DFT results

Within DFT (PBE), the (010) orthorhombic RbYCdAs2 surface (Cmc21) (22.5 Å slab) is found to have a valence band maximum below the vacuum level of 3.44 eV.
quartz (SiO2) (P3221) was studied in r2SCAN meta-GGA, where its unit-cell edge length a equals 4.925 Å, its lattice parameter c equals 5.423 Å, its calculated density equals 2.628 g/cc, its nearest-neighbor distance averaged over all atoms equals 1.612 Å and its separation of the closest pair of atoms equals 1.612 Å. In the lab, it shows a = 4.913, c = 5.405 Å (quartz, 298 K) and a density of 2.65 g/cm³ (β-quartz (low-temperature form, trigonal), 293 K).
the (100) orthorhombic ordered AlP0.5As0.5 surface (Pmn21) (3.9 Å slab) was studied in DFT (PBEsol), where its electron affinity χ equals 3.84 eV.
the (111) cubic Au surface (Fm-3m) (7.1 Å slab) was studied in r²SCAN+D3(BJ), where its E_vac − EF equals 5.18 eV. In experiments on it, the work function is 5.5 eV ((111) face, two-photon photoemission).
The (110) surface of GeSiO4 (I41md) (4.3 Å film) was studied in HSE06@PBE, where its valence band maximum below the vacuum level equals 10.05 eV.
Within MACE-MPA-0 (machine-learned potential), the (10-11) rhombohedral PdNi4 surface (R-3m) (8.8 Å slab) is found to have a specific surface energy of 2.23 J/m^2.
Within MACE-MPA-0+D3(BJ) (machine-learned potential), the (10-10) surface of In3Al3P3Sb2As (P31m) (12.6 Å film) is found to have a specific surface energy of 0.44 J/m^2.
Within vdW-DF-C09, the (11-20) surface of TlYS2 (R-3m) (4.0 Å film) is found to have a valence band maximum below the vacuum level of 5.29 eV.
Within DFT (PBEsol), neutral titanium on the hafnium site in orthorhombic ordered Hf0.5Ti0.5Si2 (Amm2) (calculated in a cell of 30 atoms) is found to have an average nearest-neighbor outward relaxation at the defect site of -0.043 Å and a maximum atomic displacement in the host lattice of 0.064 Å.
the (11-20) rhombohedral ordered Ga0.2Al0.8Sb surface (R3m) (4.3 Å slab) was studied in PBE+D3(BJ) (remark: doubtful: it includes the strain energy of another functional's geometry), where its specific surface energy equals 0.63 J/m^2.
Within PET-MAD-S 1.6+D3(BJ) (machine-learned potential), monoclinic ordered SiSe0.5S1.5 (Cm) is found to have a Voigt–Reuss–Hill shear modulus of 7.14 GPa, a Hill Young's modulus EH of 18.59 GPa, a frequency of the highest optical mode at Γ in the computed cell of 605.8 cm-1, a mixing energy relative to SiSe2 and SiS2 in the C2/c structure of 4.483 meV per atom and a νH of 0.303.
α-Sn (Fd-3m) was studied in PW91, where its density of electronic states g(E) within roughly 0.4 eV on either side of the Fermi level equals 0.110 states/eV per atom.
Within DFT-LDA, monoclinic Co3NiGeSi3 (Pm) is found to have a calculated E_gap of 0.00 eV.
AlFe2Si (Fm-3m) was studied in PET-OMat-S (machine-learned potential), where its formation energy from the elements equals -0.46 eV/atom.
Within PBE+D3(BJ), monoclinic LaY3Ge2I4 (Pm) is found to have a calculated density of 5.344 g/cc, a nearest-neighbor distance averaged over all atoms of 3.004 Å, a unit-cell edge length a of 7.347 Å, a cell length b of 4.259 Å, a lattice parameter c of 10.79 Å and an interaxial angle β in the conventional cell of 103.1 deg.
A neutral native bromine interstitial in tetragonal Sr2H2ClBr (P4mm) (calculated in a cell of 24 atoms) was studied in DFT (PBEsol), where its maximum atomic displacement in the host lattice equals 2.824 Å.
the (100) orthorhombic Ta2W surface (Fmmm) (9.7 Å slab) was studied in vdW-DF-cx, where its density of electronic states g(E) within roughly 0.2 eV on either side of the Fermi level equals 1.209 states/eV per atom.
the (110) cubic Na2Te surface (Fm-3m) (12.9 Å slab) was studied in DFT (PBE), where its specific surface energy equals 0.27 J/m^2.
Within DFT (PBE), rhombohedral ordered Hf0.5Ti0.5H2 (R-3m) (remark: without LO-TO splitting) is found to have an ω_max(Γ) of 1361 cm-1.
A neutral vacant nitrogen site (site 2 of 4) in monoclinic Ge2SiN4 (Cc) (calculated in a cell of 28 atoms) was studied in r2SCAN meta-GGA, where its average nearest-neighbor outward relaxation at the defect site equals -0.071 Å and its maximum atomic displacement in the host lattice equals 0.247 Å.
Within DFT (PBEsol), the (010) monoclinic Ag3O4 surface (P21/c) (9.2 Å slab) is found to have an E_vac − EF of 6.14 eV.
A neutral Ga vacancy (4-fold site) in Ga2CS (P3m1) (under +2% of biaxial strain in the (0001) plane (on the ordered crystal's own axes), 36-atom cell) was studied in HSE06+D3(BJ), where its calculated max. energy gap near EF equals 1.239 eV, its calculated energy of the lowest unoccupied state relative to the highest occupied state equals 0.387 eV and its highest spin magnetic moment among all atomic sites equals 0.572 μB.
the (110) L10 CuNi surface (12.2 Å slab) was studied in r2SCAN meta-GGA (remark: doubtful), where its density of electronic states g(E) within roughly 0.2 eV on either side of the Fermi level equals 1.149 states/eV per atom.
Within DFT-LDA, the (0001) surface of corundum-type Ti2O3 (R-3c) (4.7 Å film) is found to have an E_vac − EF of 3.78 eV. Measurements on Ti2O3 (R-3c) find a work function of 3.9 eV (single crystal, (10-12) face, UHV cleaved).